First-principles data

MgHg2STe2 (Cm), Cl_Te (next to 3 Hg and 1 Mg), 1 in 12 by PBEsol → substitutional energy -0.54 eV
ordered ScTiSi0.25Ge0.75 (I4mm) by PET-OMAD-S (machine-learned potential) → speed of sound (shear waves, polycrystal) 3.368 km s⁻¹, Debye temperature from elastic constants 426.0 K
NiPd3Au3In2 (Cm) by HSEsol → computed band gap 0.00 eV
elpasolite Cs2NaLaBr6 (Fm-3m) by PBEsol → E_form -1.98 eV/atom
ordered Sn0.25Ge0.75 (R3m), (11-20) face, 4.2 Å film, hydrogen-capped by PET-MAD-S 1.6 (machine-learned potential) → excess energy per unit surface area vs. the bulk and free H2 molecules 0.425 J m⁻²
NdBiSbO4I (I4/mmm) by r²SCAN (remark: doubtful: it includes the strain energy of another functional's geometry) → mixing enthalpy with respect to P4/mmm NdBi2O4I and P4/mmm NdSb2O4I -19.55 meV/atom
Ga5AlN3As3 (P31m), (10-10) face, 16.0 Å film by GAM → N(E) within ~0.2 eV of E_F 0.045 states/eV per atom
ordered In0.6Ga0.4As0.2Sb0.8 (Imm2), (1 0 0) face, 4.4 Å film by r2SCAN+D4 → valence band maximum below the vacuum level 4.94 eV
ScAlO3 perovskite (Pnma), Li_Al, 1 in 8 by HSE06 (remark: doubtful: the cell isn't fully relaxed) → computed widest DOS gap near the Fermi level E_F 5.091 eV, computed E_gap (HOMO-LUMO) 1.278 eV, total magnetic moment per cell 2 μ_B, maximum atom-resolved spin moment 0.594 μ_B
monoclinic In2Ge2O7 by HSEsol → computed widest DOS gap near the Fermi level E_F 3.767 eV, computed E_gap (HOMO-LUMO) 3.767 eV; vs experimental value: band gap = 4.43 eV
hexagonal La2O3 by r²SCAN → unit cell dimension a 3.935 Å, c lattice constant 6.127 Å; vs experimental value: a = 3.93, c = 6.12 Å (powder X-ray diffraction)
ordered Sr0.5Ca0.5HfO3 (Imm2), neutral V_O (site 1 of 3), 30-atom cell, from the pure elements by PBEsol → E_form 6.64 eV
In2Ga2Al3Sb7 (Imm2), neutral Sb_In, 28-atom cell, from the pure elements by PBEsol → E_form 1.40 eV
Ca4MgSe5 (R-3m), neutral V_Ca (site 1 of 2), 30-atom cell, from the pure elements by HSE06 (remark: doubtful: it includes the strain energy of another functional's geometry) → E_form 7.68 eV
BaCuPS4 (I-4) by r²SCAN → atomic volume 26.3 A^3/atom
Y2ZnIn (P4/mmm) by r²SCAN → E_form -0.53 eV/atom
ordered PbSn4Se2.5Te2.5 (P1), neutral V_Pb (next to 5 Se and 1 Te), 40-atom cell by HSE06 → computed widest DOS gap near the Fermi level E_F 0.350 eV, computed E_gap (HOMO-LUMO) 0.000 eV
Na2InBiI6 (R3), neutral In_Na (site 1 of 2), 40-atom cell, from the pure elements by HSE06 (remark: doubtful: it includes the strain energy of another functional's geometry) → E_form 1.96 eV
ScAl2Si (I-4m2), (1 0 0) face, 5.8 Å film by HISS → N(E) within ~0.2 eV of E_F 0.463 states/eV per atom
FrZnBi (P-6m2), (11-20) face, 11.7 Å film by optPBE-vdW → valence band maximum below the vacuum level 3.53 eV
WAu (Pm-3m) by LDA → N(E) within ~0.2 eV of E_F 1.322 states/eV per atom, average band velocity magnitude at E_F 3.664 10⁵ m/s
Ir3Co (C2/m), Pt_Ir (next to 3 Co and 9 Ir), 1 in 27 by r²SCAN (remark: doubtful: it includes the strain energy of another functional's geometry) → substitutional energy 0.00 eV
Sc2TiO5 (Cmcm), (001) surface, 10.0 Å film by r²SCAN → surface energy 1.05 J m⁻²
TiNb2Pt (P42/mmc), Sc_Ti, 1 in 8 by r²SCAN → N(E) within ~0.4 eV of E_F 0.791 states/eV per atom
Sr5Bi2O2 (P4/mmm), S_O, 1 in 8 by OFR2 → computed widest DOS gap near the Fermi level E_F 0.943 eV, computed E_gap (HOMO-LUMO) 0.943 eV
InAs, W_In, 1 in 16 by HSE06 (remark: doubtful: it includes the strain energy of another functional's geometry) → substitutional energy 3.69 eV
CsSrCaO6I (R3) by HLE16 → average high-frequency dielectric constant 2.793, mean long-wavelength refractive index 1.671, birefringence n_∥ − n_⊥ relative to the optic axis -0.037
SrCa2In2Ge (Cmcm), (0 1 0) face, 11.7 Å film by HISS → E_vac − E_F 2.78 eV
ordered LiAl0.5Ga0.5Te2 (I-4) by PBEsol → atomic volume 29.5 A^3/atom
Cs4Au2AsBi (Amm2), Ge substituting for Bi, 1 in 4 by SevenNet-l3i5 (machine-learned potential) → substitutional energy 1.01 eV
Fe3Ga2 (R-3m) by HSE12 → computed band gap 0.00 eV
SrRhSn (P4/nmm), (1 0 0) face, 11.2 Å film by WC → E_vac − E_F 3.10 eV